Calculated properties

At the PBEsol level, orthorhombic MnHg<sub>2</sub>Ga<sub>2</sub> (space group No. 69) (remark: not the ground state) shows a calculated bandgap of 0.00 eV.
At the LDA level, cubic CuZnO<sub>2</sub> (space group No. 216) (remark: doubtful: it includes the strain energy of another functional's geometry) shows a formation energy from the elements of -1.13 eV/atom.
At the WC level, orthorhombic K<sub>3</sub>Cl<sub>2</sub>Br (space group No. 71) shows a calculated bandgap of 4.85 eV.
At the LDA level, MoGeO4 (space group I-4m2) shows a density ρ of 5.621 g/cm3, a mean nearest-neighbour (NN) spacing of 1.916 Å, a unit-cell parameter a of 3.750 Å, a c lattice constant of 9.771 Å and an average distance from the Mo site to its 6 nearest neighbors of 1.973 Å.
According to PBEsol, tetragonal NaReS<sub>4</sub> (space group No. 141) has a calculated lowest direct band-gap energy E<sub>dir</sub> of 0.371 eV.
According to MS2, rhombohedral PbTiI<sub>6</sub> (space group No. 146) has a m<sub>h</sub>* (harmonic average over directions) of 0.805 m₀.
At the GLLB-SC level, trigonal Li<sub>2</sub>PbMgP<sub>2</sub>O<sub>8</sub> (space group No. 147) (+1.6% uniaxial strain along [11-20]) shows a calculated lowest direct band-gap energy E<sub>dir</sub> of 8.014 eV.
At the HSE06@PBE level, LiTl2Bi3Se6 (space group C2/m) (+1.5% biaxial strain in the (010) plane) shows a calculated lowest direct band-gap energy E<sub>dir</sub> of 1.129 eV.
At the LDA level, orthorhombic Sn<sub>2</sub>SbS<sub>2</sub>Br<sub>3</sub> (space group No. 36) (on the lattice of Sn2SbS2I3) shows a calculated bandgap of 0.65 eV.
According to Stillinger-Weber (force field), trigonal Hg<sub>3</sub>Zn<sub>3</sub>SSe<sub>5</sub> (space group No. 156) has a cell volume per atom of 24.8 A^3/atom.
According to PBE+U, monoclinic FeCoAs<sub>2</sub>O<sub>8</sub> (space group No. 5) has a unit-cell parameter a of 8.955 Å, a unit-cell parameter b of 5.864 Å, a c lattice constant of 6.306 Å and a β angle of the conventional unit cell of 134.6 °.
According to LAK, cubic Si<sub>7</sub>C (space group No. 215) (+3% uniaxial strain along [001]) has a calculated bandgap of 0.00 eV.
At the LDA level, orthorhombic tridymite (SiO<sub>2</sub>) (space group No. 20) (remark: doubtful) shows a m<sub>h</sub>* (harmonic average over directions) of 2.378 m₀.
At the MACE-MPA-0+D3(BJ) (machine-learned potential) level, orthorhombic ordered In<sub>0.25</sub>Sc<sub>0.75</sub>N (space group No. 25) (+3% biaxial strain in the (001) plane) shows a strain energy of 15.34 meV per atom and a mean in-plane normal stress in the tension-positive convention of 5.790 GPa.
According to PET-OMat-S (machine-learned potential), rhombohedral Sc<sub>2</sub>AlN<sub>3</sub> (space group No. 146) has a formation energy from the elements of -1.60 eV/atom.
According to LDA, wurtzite GaAs has a formation energy from the elements of -0.31 eV/atom. When GaAs (zincblende, F-43m) is measured, the formation enthalpy is -74 kJ/mol, or -0.383 eV/atom.
At the HSE06@PBE level, fluorite CdF2 (space group Fm-3m) shows a calculated bandgap of 5.12 eV. Experiment gives it a band gap of 8.0 eV (approximate value).
At the PBE level, trigonal ordered ZnS<sub>0.5</sub>Se<sub>0.5</sub> (space group No. 156) shows a cell volume per atom of 21.8 A^3/atom.
At the PBEsol level, B20 CoSi (space group No. 198) shows a unit-cell parameter a of 4.399 Å, a density ρ of 6.791 g/cm3, a mean nearest-neighbour (NN) spacing of 2.305 Å, a shortest Si nearest-neighbour distance of 2.305 Å and a maximum distance from Si to its first-shell neighbors of 2.722 Å. As measured, it has a = 4.447 Å (FeSi type (B20), X-ray diffraction) and a density of 6.65 g/cm³ (cubic).
According to rVV10, hexagonal ordered W<sub>0.5</sub>Mo<sub>0.5</sub>S<sub>2</sub> (space group No. 187) (remark: without LO-TO splitting) has a highest Γ-point phonon frequency of 444 1/cm.
At the r²SCAN+D3(BJ) level, AlB3N3P (space group Pmm2) shows a calculated bandgap of 0.00 eV.
According to PBE, monoclinic Na<sub>2</sub>AgBi<sub>3</sub>S<sub>6</sub> (space group No. 12) (-1% biaxial strain in the (001) plane) has a calculated lowest direct band-gap energy E<sub>dir</sub> of 1.401 eV.
At the PBE+D3(BJ) level, hexagonal AlN (space group No. 194) (started as NiAs type) (remark: doubtful: it includes the strain energy of another functional's geometry) shows a formation energy from the elements of -1.21 eV/atom. Measurements on AlN (hexagonal, P63mc) find a formation enthalpy of -318 kJ/mol (298 K).
According to PBEsol, HfZr2TaSe8 (space group R3m) (at 4 GPa) has a unit-cell parameter a of 4.853 Å, a c lattice constant of 34.72 Å, a density ρ of 8.258 g/cm3, a mean nearest-neighbour (NN) spacing of 2.625 Å and an average distance from the Ta site to its 8 nearest neighbors of 2.744 Å.
At the LDA level, trigonal SnSbBr (space group No. 156) shows a calculated bandgap of 0.00 eV.
According to PBE, cubic CaHfO<sub>3</sub> has a CBM effective mass of 0.52 m₀.
At the rev-vdW-DF2 level, orthorhombic GeS (space group Pnma) (-2% uniaxial strain along [001]) shows a cell volume per atom of 20.6 A^3/atom. Measurements on unstrained GeS (Pnma) find a volume of 20.48 Å³/atom (diffraction).
According to LDA, orthorhombic ordered Hf<sub>0.75</sub>Zr<sub>0.25</sub>O<sub>2</sub> (space group No. 25) (on the lattice of Hf3TiO8) has a m<sub>h</sub>* (harmonic average over directions) of 1.162 m₀.
According to TPSS, cubic Cu<sub>2</sub>AuSn (space group No. 225) (on the lattice of Cu2CoSn) has a density of states within about 0.2 eV of the Fermi energy of 0.207 states/eV per atom and an average electron speed at the Fermi level of 12.63 10⁵ m/s.
According to PBEsol, Li3N (space group P6/mmm) (-3% biaxial strain in the (10-10) plane) has a c lattice constant of 3.734 Å, a density ρ of 1.401 g/cm3, a mean nearest-neighbour (NN) spacing of 1.951 Å, a shortest N nearest-neighbour distance of 1.867 Å, a maximum distance from N to its first-shell neighbors of 2.120 Å and a strain along the (10-10) plane normal of 1.023 %. Experiment gives unstrained Li3N (P6/mmm) a density of 1.28 g/cm³. Experiment gives unstrained Li3N (hexagonal, P6/mmm) a = 3.658, c = 3.882 Å.
According to PET-MAD-S 1.6 (machine-learned potential), ilmenite-type MgSnO<sub>3</sub> has a cell volume per atom of 11.3 A^3/atom.
At the HSE06@PBE level, farringtonite (Mg<sub>3</sub>P<sub>2</sub>O<sub>8</sub>) shows a calculated lowest direct band-gap energy E<sub>dir</sub> of 6.945 eV.